Calculated properties

Calculations on the (100) surface of FeCoAs2 (Pmn21) (8.5 Å film) with PBEsol (remark: doubtful) yield a surface energy of 1.9 J/m2.
With HSE03, we obtain for a sheet of CdHgZn2Cl8 an ionization potential of 8.3 eV.
With PBEsol, we obtain for the (0001) facet of K3 P1 (P63/mmc) (20.3 Å film) an electron affinity of 1.9 eV.
With BLYP, we obtain for Hf1 N2 Zr1 (P4/mmm) (remark: doubtful: it includes the strain energy of another functional's geometry) a formation energy of -1.6 eV/atom.
With PBE, we obtain for AuCu2AsSe2S2 (Cmm2) a volume of 22 Å³/atom.
Calculations on the (11-20) facet of wurtzite GaAs (12.0 Å film) with PBE+D3(BJ) yield an ionization potential of 4.9 eV. In the lab, GaAs (F-43m) shows an ionisation energy of 5.5 eV (photoemission threshold).
With PW91, we obtain for Al1 Ga1 O3 (R3c) a calculated band gap of 4.0 eV. As measured, Al1 Ga1 O3 (alloy, R-3c) has a band gap of 6.45 eV (film, XPS energy-loss onset).
With PBEsol, we obtain for Ga1 O3 Sc1 (C2/m) a calculated band gap of 3.4 eV.
With PET-OMat-S (machine-learned potential), we obtain for the (11-20) facet of hexagonal FeTe (P63/mmc) (8.0 Å film) a surface energy of 0.5 J/m2.
With PBE, we obtain for Zn at the Al position in Al2 Os1 (I4/mmm) (under -1.6% of biaxial strain in the (001) plane, 1 in 32) a lattice constant a of 3.133 Å, a lattice constant c of 8.442 Å, a mean distance from the doped site to its 14 nearest neighbours of 2.800 Å and a change in volume per atom of 0.018 %.
Calculations on the (11-20) facet of hcp Lu (5.2 Å film) with PBEsol yield a work function of 3.0 eV. In experiments on Lu (P63/mmc), the work function is 3.3 eV (experimental value quoted from Michaelson's 1977 compilation).
With PBE, we obtain for P at the Te position in Mo1 S2 Te2 W1 (P-6m2) (1 in 8) (remark: doubtful: it includes the strain energy of another functional's geometry) a substitution energy of 0.1 eV.